Calculated properties

[PET-MAD-S 1.6 (machine-learned potential)] tetragonal HfTiO₄ (I4̄m2), ε_biax = -1.2% in the (001) plane: average volume per atom = 12.6 Å^3/atom
[PET-OMat-S (machine-learned potential)] HfTi7Si7Ge (Pm): average volume per atom = 15.4 Å^3/atom
[rVV10] hexagonal SnZnS₂ (P6̄m2) (remark: without LO-TO splitting): top zone-centre optical mode = 345 cm⁻¹
[DFT-PBEsol] tetragonal InGa₂As₃ (I4̄m2), ε_biax = +0.8% in the (001) plane: a = 4.131 Å, c-axis length = 17.34 Å, density ρ = 5.374 g/cm³, mean nearest-neighbour distance = 2.499 Å, shortest As nearest-neighbour distance = 2.475 Å, first-shell As bond distance (max.) = 2.611 Å
[DFT-PBEsol] cubic TiH₂: DOS near EF (about ±0.2 eV) = 0.564 states/eV per atom, average vF = 1.943 10⁵ m/s, Drude plasma energy ħω_p averaged over directions = 2.936 eV, (ρλ)_avg over directions = 10.75 10⁻¹⁶ Ω m²
[DFT-PBE] double perovskite Ba₂ZnOsO₆: E_form = -1.90 eV atom⁻¹
[DFT-PBE] rhombohedral perovskite KNbO₃ (remark: without LO-TO splitting): top zone-centre optical mode = 586 cm⁻¹ [expt.: highest zone-centre phonon = 600 cm⁻¹ (A1(TO) frequency)]
[DFT-PBEsol] rhombohedral Zr₃Mo₃GaSn (R3): average volume per atom = 17.9 Å^3/atom